GaIn2As3 in P3m1, #156 | LDA | ΔHf -0.23 eV per atom
GaCuAg2F6 in C2/m, #12 | PET-MAD-S 1.6 (machine-learned potential) | cell volume per atom 13.6 Å³ per atom
Zn3BeTe4 in P-4m2, #115 | LDA (remark: doubtful: it includes the strain energy of another functional's geometry) | ΔHf -0.36 eV per atom
HgCd3S2Te2 in P3m1, #156 | PBEsol | lowest q = 0 optical phonon frequency ν_opt (minus sign if imaginary) 18.95 1/cm
GaAuLaBa in F-43m, #216 | PET-OMat-S (machine-learned potential) | lowest q = 0 optical phonon frequency ν_opt (minus sign if imaginary) 47.62 1/cm
Cs3RbAu2P2 in Pm | HSE06 | calculated minimum direct band gap 1.391 eV
GaInZn4O7 in P63/mmc, #194, -2.4% biaxial strain in the (0001) plane | PBEsol | cell volume per atom 11.4 Å³ per atom
Ba2H3I in P-3m1, #164 | r2SCAN | length of lattice vector a 4.511 Å | c 8.096 Å | crystallographic density Dx 4.709 g/cm³ | average nearest-neighbour interatomic distance 2.834 Å; vs measured: a = 4.519 Å (single crystal, single-crystal X-ray diffraction)
Gd2Si2O7 in C2/m, -0.75% biaxial strain in the (100) plane | HSE06 | net magnetic moment μ 1.27 μB per atom
rock-salt InN in Fm-3m, #225, -0.8% biaxial strain in the (110) plane | HSE06 | crystallographic density Dx 8.669 g/cm³ | average nearest-neighbour interatomic distance 2.301 Å | min. In–1NN distance 2.301 Å | maximum distance from In to its first-shell neighbors 2.316 Å | strain perpendicular to the (110) plane 0.504 %; vs measured: unstrained InN (wurtzite, P63mc): density 6.78 g/cm³
TiMg in Cmme, #67 | PET-OMAD-S (machine-learned potential) | ΔHf 0.04 eV per atom
SnTiBa2Se6 in Fm-3m, #225 | PBEsol | cell volume per atom 27.2 Å³ per atom